First-principles data

Compound & Space group & System & measured & Functional & Remark & Result \\
\hline
Y4Sb2Se3 & P-43m & on the lattice of Y4Sb2Te3 & - & PBE & - & electron effective mass m* 0.26 m_e \\
indium monosulfide & F$\bar{4}$3m & at 1.5 GPa & - & LDA (VWN) & doubtful: it includes the strain energy of another functional's geometry & enthalpy with the C2/m phase taken as zero 397.2 meV per atom \\
Ir$_3$CuAl$_{12}$ & Pmm2 & at 2.5 GPa & - & r²SCAN+rVV10 & - & electronic density of states near the Fermi level (within about 0.4 eV) 0.220 states/eV per atom \\
TiTaNbN$_3$ & P3m1 & at 10 GPa & - & PBEsol & - & atomic volume 10 Å^3/atom \\
WMoO$_6$ & Amm2 & - & - & PBE & doubtful: it includes the strain energy of another functional's geometry & enthalpy of formation -2.0 eV atom⁻¹ \\
SnGe$_2$SiO$_8$ & P3 & at 5 GPa & - & PBE & - & relative volume change -10.54 % \\
ZrNb$_2$N$_3$ & P$\bar{3}$m1 & - & - & PW91 & - & electronic density of states near the Fermi level (within about 0.2 eV) 0.449 states/eV per atom \\
K2PNO6 & Pm & - & - & PBEsol & - & atomic volume 17 Å^3/atom \\
HfTlAlP$_2$ & P$\bar{4}$m2 & - & - & PBE & - & enthalpy of formation -0.3 eV atom⁻¹ \\
SrZrCo$_4$Ge$_4$ & C2/m & +0.75% biaxial strain in the (010) plane & - & SevenNet-l3i5 (machine-learned potential) & - & atomic volume 16 Å^3/atom \\
α-germanium selenide & - & +2% biaxial strain in the (100) plane & - & rVV10 & - & elastic strain energy 5.000 meV per atom; average in-plane stress (tensile positive) 1.510 GPa \\
PtPd$_2$NiSi$_4$ & P4mm & -3.6% biaxial strain in the (001) plane, other dimensions held & - & PW91 & doubtful: the k-mesh, or the interpolation on it, may be too coarse & electronic density of states near the Fermi level (within about 0.2 eV) 0.255 states/eV per atom \\
potassium hexachlorostannate & Fm$\bar{3}$m & - & volume 27.64 Å³/atom (diffraction) & PET-MAD-S 1.6 (machine-learned potential) & - & atomic volume 28 Å^3/atom \\
WSiC$_2$ & Cm & - & - & r2SCAN & - & enthalpy of formation 0.3 eV atom⁻¹ \\
Al$_3$PAs$_2$ & Cc & - & - & PET-OMAD-S (machine-learned potential) & - & longitudinal wave speed c$_L$ in a polycrystal 6.096 km/s; transverse elastic wave velocity in the polycrystal 3.377 km/s; elastic-constant Debye temperature T$_D$ 399.6 K \\
L12 Ni$_3$Fe & - & at 5 GPa & - & PBEsol & without LO-TO splitting & highest phonon wavenumber at q = 0 (without LO–TO splitting) 301 cm⁻¹ \\
Re$_2$S$_3$Se & P3m1 & - & - & LDA & - & enthalpy of formation -0.5 eV atom⁻¹ \\
IrCo & R$\bar{3}$m & - & - & MACE-MPA-0 (machine-learned potential) & not the ground state & enthalpy of formation 0.0 eV atom⁻¹ \\
RbAgCuBr$_4$ & I$\bar{4}$m2 & - & - & PBE & - & electronic density of states near the Fermi level (within about 0.2 eV) 0.191 states/eV per atom \\
ZrPtS$_2$Se$_2$ & - & 2D slab & - & PBE & doubtful & VBM depth below vacuum 5.9 eV \\
Au & Fm-3m & - & bulk modulus 172 GPa & PBE & - & bulk elastic modulus 140 GPa \\
L12 PtFe$_3$ & - & - & volume 14.49 Å³/atom (diffraction) & PBEsol & - & atomic volume 12 Å^3/atom \\
strontium zinc oxide & P3m1 & at 0.5 GPa & - & PBE & - & a-axis lattice constant 3.677 Å; c lattice constant 5.804 Å; calculated density 4.521 g/cm^3; mean distance to the closest neighbouring atom 2.090 Å \\
yttrium scandate & P6$_3$/mmc & - & YScO3 (amorphous): band gap 6.0 eV (film) & HSE06 & - & theoretical E$_{gap}$ 4.9 eV \\
SiSn & P6$_3$/mmc & - & - & PBE & - & enthalpy of formation 0.4 eV atom⁻¹ \\
ScB$_2$N$_3$ & Cmcm & at 4 GPa & - & rev-vdW-DF2 & - & electron effective mass m* 0.61 m_e \\
Ni$_6$Sn$_2$BiSb & Pmm2 & - & - & MACE-MPA-0 (machine-learned potential) & - & enthalpy of formation -0.1 eV atom⁻¹ \\
BaAl4 & I4/mmm & +1.5% biaxial strain in the (001) plane & unstrained BaAl4 (BaAl4 type, I4/mmm): a = 4.566 Å; unstrained BaAl4 (I4/mmm): density 3.54 g/cm³ (X-ray density) & LDA & - & a-axis lattice constant 4.544 Å; c lattice constant 11.07 Å; calculated density 3.563 g/cm^3; mean distance to the closest neighbouring atom 2.827 Å; shortest Ba–X distance (X in the first shell) 3.473 Å; maximum distance from Ba to its first-shell neighbors 3.581 Å \\
MgCdZn$_2$O$_4$ & P3m1 & - & - & PBE+D3(BJ) & doubtful: it includes the strain energy of another functional's geometry & enthalpy of formation -1.7 eV atom⁻¹ \\
ZnTiAg$_2$ & Fm$\bar{3}$m & - & - & r²SCAN+SOC & - & electronic density of states near the Fermi level (within about 0.2 eV) 0.469 states/eV per atom; mean Fermi velocity ⟨v$_F$⟩ 4.361 10⁵ m/s \\
W$_2$MoSnS$_8$ & P$\bar{6}$m2 & - & - & PBE+D3(BJ) & - & enthalpy of formation -0.7 eV atom⁻¹ \\
TaVB$_2$ & R$\bar{3}$m & - & - & PBE & - & calculated density 9.544 g/cm^3; mean distance to the closest neighbouring atom 2.200 Å; a-axis lattice constant 3.162 Å; c lattice constant 15.28 Å; ⟨d$_{NN}$⟩ (B site, 6-fold coordination) 2.227 Å \\